GFN1-xTB (tight binding) gives Nb3S4 (P6_3/m) an electronic density of states near the Fermi level (within about 0.4 eV) of 0.954 states/eV per atom. HSE06 predicts that the (111) face of Ca2Rh (Fm-3m) (slab thickness = 11.8 Å) has an electron work function of 2.63 eV. HSE06 gives PtAg (Pmmn) an electronic density of states near the Fermi level (within about 0.4 eV) of 0.328 states/eV per atom. PBEsol predicts that CsRb2CdF5 (Immm) has a Voigt–Reuss–Hill shear modulus of 13.15 GPa, a modulus of elasticity (Hill average) of 35.06 GPa, a highest Γ-point phonon frequency of the simulation cell of 436.5 cm⁻¹, a Poisson's ratio (Hill) of 0.334, a longitudinal acoustic velocity (polycrystalline average) of 3.397 km/s and a polycrystalline transverse sound velocity of 1.698 km/s. PET-OMAD-S (machine-learned potential) gives a silicon atom occupying a germanium lattice site in BaPd3Ge (Imma) (1-in-6 replacement) a substitution energy of -0.31 eV. In the lab, Ta (Im-3m) shows a longitudinal speed of sound of 4159 m/s (293 K), a transverse speed of sound of 2.039 km/s (300 K, Hill average of single-crystal elastic constants) and a Debye temperature of 240 K (compiled low-temperature limit). EAM (force field) gives bcc Ta a longitudinal acoustic velocity (polycrystalline average) of 4.121 km/s, a polycrystalline transverse sound velocity of 2.022 km/s and a Debye characteristic temperature from elastic data of 257.9 K. PBEsol+DMFT predicts that a (001) surface slab of NiHfAs2 (thickness ≈ 13 Å, indices referred to the ordered cell, Sb substituted for the outermost As) has a largest lasting magnetic moment of any d shell in the paramagnetic regime of 0.040 μ_B, a maximum instantaneous local moment of a d shell of 0.998 μ_B and a ratio of the quasiparticle effective mass to the band mass of 1.101. HSE06 predicts that a neutral vacant lead site (next to 6 S) in Pb7S6Se (R-3) (28-atom supercell) has a calculated widest DOS gap near the Fermi level EF of 1.168 eV and a calculated E_LUMO − E_HOMO of 0.000 eV. PBEsol predicts that the (11-20) surface of Ti4AlSiC2 (P-6m2) (7.6 Å film) has a surface energy per unit area of 2.68 J/m2. HSE06 predicts that HfTeH2 (R3m) has a length of lattice vector a of 3.577 Å, a cell length c of 14.87 Å, a calculated density of 9.319 g/cm^3, an average nearest-neighbor distance of 2.244 Å and a shortest interatomic distance d_min of 2.078 Å. PBEsol gives an oxygen atom occupying a nitrogen lattice site (6-fold site) in SrHf3N4 (P6_3/mmc) (1-in-24 replacement) an electronic density of states near the Fermi level (within about 0.4 eV) of 0.225 states/eV per atom. BEEF-vdW gives a silver atom occupying a copper lattice site in SrPt2CuGa (I-4m2) (1-in-5 replacement) an electronic density of states near the Fermi level (within about 0.4 eV) of 0.412 states/eV per atom. HSE06 predicts that a neutral Pd-on-Al antisite in Zr2Pd2Cu2GaAl (P-4m2) (32-atom cell, from the pure elements) (remark: doubtful: it includes the strain energy of another functional's geometry) has an E_form of 0.86 eV. PBEsol gives the (110) face of Mg3RhCu2 (P4/mmm) (slab thickness = 6.6 Å) (remark: doubtful) an electronic density of states near the Fermi level (within about 0.2 eV) of 0.336 states/eV per atom. HSE06+D3(BJ) gives W4ReS9Te (Cm) a formation energy from the elements of -0.80 eV atom⁻¹. HSE06 predicts that the (10-10) face of MgSc2Hf (R-3m) (slab thickness = 9.2 Å) has an electronic density of states near the Fermi level (within about 0.2 eV) of 0.855 states/eV per atom. BEEF-vdW predicts that the (100) face of MgZn4Se5 (I-4) (slab thickness = 13.5 Å) (remark: doubtful: it includes the strain energy of another functional's geometry) has a surface energy per unit area of 0.69 J/m2. r2SCAN predicts that Hf2CuGe (P21/m) has a bulk modulus K of 147 GPa. r²SCAN+rVV10 predicts that a barium atom occupying a lanthanum lattice site (15-fold site) in La2Zn5Sn (P2_1/m) (1-in-8 replacement) has an electronic density of states near the Fermi level (within about 0.4 eV) of 0.456 states/eV per atom. PBEsol predicts that Ba2AuAg3Sn4 (C222) has an electronic density of states near the Fermi level (within about 0.4 eV) of 0.461 states/eV per atom. When SiC (P63mc) is measured, the band gap is 2.86 eV (8H, indirect, exciton gap). PBEsol+D3 predicts that 8H-SiC (P6_3mc) has a calculated widest DOS gap near the Fermi level EF of 1.647 eV and a calculated E_LUMO − E_HOMO of 1.647 eV. HSE06 gives the (001) face of In2PSb (P2_1/m) (slab thickness = 10.8 Å) an electronic density of states near the Fermi level (within about 0.2 eV) of 0.315 states/eV per atom. r2SCAN gives a neutral chlorine self-interstitial in NaMnCl3 (R-3) (30-atom supercell, elemental reference states) an E_form of 0.81 eV. HSE06 gives a neutral vacant chlorine site (site 1 of 2) in Na3LuCl6 (R3) (30-atom supercell, elemental reference states) (remark: doubtful: it includes the strain energy of another functional's geometry) an E_form of 4.67 eV. PET-OMat-S (machine-learned potential) gives a neutral vacant calcium site in Ca2Ru3O8 (C2/m) (26-atom supercell, elemental reference states) an E_form of 5.77 eV. rMS-RPBEl gives Mo2SeTe3 (C2/m) a harmonic average of the effective mass of holes over crystal directions of 2.368 m_e. r2SCAN predicts that neutral copper on the gallium site (site 3 of 3) in ZrCu6Ga6 (C2/m) (26-atom supercell) (remark: doubtful: the result may have an error that comes from the set-up or the analysis) has an average displacement of first-nearest-neighbor atoms away from the defect site of -0.003 Å. HSE06 predicts that the (010) face of CuBSSe (Cc) (slab thickness = 3.6 Å) has an ionization potential (IP) of 6.34 eV. PBEsol predicts that Ti3TaIn2C2 (P3m1) has an electronic density of states near the Fermi level (within about 0.2 eV) of 0.374 states/eV per atom, a Voigt–Reuss–Hill shear modulus of 106.2 GPa, a modulus of elasticity (Hill average) of 258.4 GPa, an elastic stiffness constant C11 of 305.8 GPa, an elastic stiffness constant C12 of 74.57 GPa and an elastic stiffness constant C13 of 85.62 GPa. TASK gives RbNbI2Cl4 (P-1) (remark: doubtful) a me* of 1.77 m_e. r²SCAN+SOC predicts that SrPd4Bi2 (P4_2/mnm) has an electronic density of states near the Fermi level (within about 0.4 eV) of 0.506 states/eV per atom. r2SCAN predicts that the (110) face of YbAu2 (I4/mmm) (slab thickness = 12.9 Å) (remark: doubtful) has an average nearest-neighbor distance of 2.979 Å and a shortest interatomic distance d_min of 2.947 Å.